Computed values

| formula | space group | case | theory | result | measured |
|---|---|---|---|---|---|
| manganous fluoride | P42/mnm, tetragonal | on the lattice of NiF2 | hybrid DFT (HSE06) | calculated smallest direct gap 4.960 eV; largest single-site spin moment (m_max) 4.605 μ_B | unstrained MnF2 (rutile, P42/mnm): band gap 9.0 eV, ordered moment 5 μB (for Mn) |
| intermetallic Mo3Ag | P2/m, monoclinic | +3% uniaxial strain along [100] | DFT (LDA) | lattice constant a 5.445 Å; unit cell dimension b 4.292 Å; length of lattice vector c 5.468 Å; mass per unit volume 10.73 g/cm3; mean nearest-neighbor separation 2.613 Å; shortest center-to-vertex distance in the Mo coordination polyhedron 2.546 Å | - |
| tungsten molybdenum sulfide (WMoS4) | - | isolated sheet, -1% biaxial strain in its plane | GFN1-xTB (tight binding) | strain energy 2.346 meV atom⁻¹; avg. in-plane σ2D (tension > 0) -1.276 N/m | - |
| magnesium mercury telluride (Mg2HgTe3) | I-4m2, tetragonal | - | PET-OMat-S (machine-learned potential) | bulk elastic modulus 34 GPa | - |
| Al2NP | P3m1, trigonal | - | DFT (LDA) | single-crystal elastic constant C44 50.16 GPa; VRH Poisson's ratio 0.295; Vickers hardness predicted by an empirical model 8.749 GPa; aggregate compressional wave velocity VP 8.434 km/s; S-wave velocity of the polycrystalline material 4.551 km/s; Debye temperature ΘD from the average sound velocity 617.6 K | - |
| L10 NiFe | P4/mmm | -0.5% biaxial strain in the (001) plane | DFT (r2SCAN) | calculated bandgap 0.00 eV | - |
| Sn3GeSi2N8 | Pm, monoclinic | +1.5% biaxial strain in the (100) plane | DFT-PBEsol | me* 0.24 m₀ | - |
| hcp In | P63/mmc | - | PBE+D3(BJ) | average volume per atom 26.3 Å³ per atom | In (I4/mmm): volume 25.49 Å³/atom (diffraction) |